{"formula": "hcp Re", "xc": "r2SCAN", "cell volume per atom [Å³/atom]": 14.7, "experimental value": "volume = 14.71 Å³/atom (diffraction)"}